Computed values

CuScSeTe in R3m
functional: B3PW91
calculated smallest direct gap: 2.100 eV

cubic GeF4 (germanium tetrafluoride) in I-43m, at 1 GPa
functional: r2SCAN+D3(BJ)
calculated band gap: 5.98 eV

SiO2 in I-42d, at 6 GPa
functional: r²SCAN
calculated smallest direct gap: 7.312 eV
expt.: SiO2 (P42/mnm) at ambient pressure: optical gap 8.75 eV (single crystal, 290 K, optical absorption threshold)

tetragonal MgBaTe2 in P4/mmm
functional: HSE
calculated smallest direct gap: 0.664 eV
hole mass (harmonic mean over directions): 0.248 m_e